Calculated properties

Compound & Symmetry & Case & observed & Theory & Remark & Calculated bandgap [eV] \\
\hline
Au$_{2}$Co$_{4}$MgMnN$_{2}$ & No. 139 & - & - & HISS & - & 0.00 \\
FeSi-type ruthenium monosilicide & - & -3% biaxial strain in the (111) plane & unstrained RuSi (P213): band gap 0.26 eV (electrical transport) & HSE06 & doubtful & 0.53 \\
Cu$_{2}$InO$_{4}$Sc & No. 10 & - & - & HSE06 & - & 2.71 \\
CdGe$_{2}$P$_{4}$Zn & No. 82 & - & - & HSE06 & - & 1.84 \\